Calculated properties

Sc2Zr2Ti3MnP4 (No. 35) / SevenNet-l3i5 (machine-learned potential) / average volume per atom 16 Å3/atom
SrW2S6 (No. 12) / r2SCAN / average volume per atom 24 Å3/atom
MgZnGe2P4 (No. 82) / PET-OMat-S (machine-learned potential) / average volume per atom 22 Å3/atom
LaTiGe (No. 129) / MACE-MPA-0 (machine-learned potential) / average volume per atom 23 Å3/atom
WNi3Zn2 (No. 123) / r²SCAN+rVV10 / average volume per atom 12 Å3/atom
Ti (titanium) (No. 229) / r2SCAN / average volume per atom 17 Å3/atom [measured: volume = 17.68 Å³/atom (298 K, diffraction)]
TiNbAlN (P-6m2) / r²SCAN+SOC / average volume per atom 14 Å3/atom
La2ZnCd2Ga2 (No. 8) / SevenNet-0 (machine-learned potential) / average volume per atom 24 Å3/atom
CaSn2Te3 (P-3m1) / r²SCAN+rVV10 / average volume per atom 32 Å3/atom
Cu4Ge (No. 87) / HSEsol / average volume per atom 12 Å3/atom
Sn3S4Te2 (C2/m) / r²SCAN+D3(BJ) / average volume per atom 27 Å3/atom
SrGeF (No. 12) / r2SCAN / average volume per atom 21 Å3/atom
AgAl (No. 176) / PBEsol / average volume per atom 18 Å3/atom [measured: AgAl (R-3m): volume = 17.18 Å³/atom (diffraction)]
SnSCNF (No. 62) / optPBE-vdW / average volume per atom 20 Å3/atom
Ba2Sr6Ca (No. 12) / PBEsol / average volume per atom 52 Å3/atom
Pt4NiPd3Au4Ga4 (No. 107) / HSE12s / average volume per atom 15 Å3/atom
Ta3S4 (P63/m) / PBEsol / average volume per atom 19 Å3/atom
SrLa2Mg3Pd6Hg3 (No. 22) / PBEsol / average volume per atom 21 Å3/atom
V2Pt3Zn (P4/mmm) / PBEsol / average volume per atom 14 Å3/atom
Pb4S7O (No. 146) / r2SCAN / average volume per atom 26 Å3/atom
LiCu2TaSe3S (No. 8) / HSE06 / average volume per atom 25 Å3/atom
AlSb (aluminum antimonide) (No. 63) / HSE06 / average volume per atom 23 Å3/atom [measured: AlSb (F-43m): volume = 28.86 Å³/atom (diffraction)]
MgPt4Ni2Pd2 (Imm2) / r2SCAN (remark: doubtful) / average volume per atom 14 Å3/atom
Cr8Ni (C2/m) / r2SCAN / average volume per atom 11 Å3/atom
Hg3SeTe2 (Cm) / PET-MAD-S 1.6 (machine-learned potential) / average volume per atom 34 Å3/atom
AgCuSb (No. 129) / vdW-DF3-opt2 / average volume per atom 19 Å3/atom
Rh3CuZn2 (No. 65) / r2SCAN / average volume per atom 13 Å3/atom
Cs2SrSn2Se4 (No. 12) / PBEsol / average volume per atom 34 Å3/atom
H4NCl phase III / MS2 / average volume per atom 9 Å3/atom
Hf2Zr2Ir2CoNi (P-4m2) / PBEsol / average volume per atom 17 Å3/atom
Au8Cu (I4/mmm) / EAM (force field) / average volume per atom 16 Å3/atom
BaOsF6 (No. 166) / PBEsol / average volume per atom 15 Å3/atom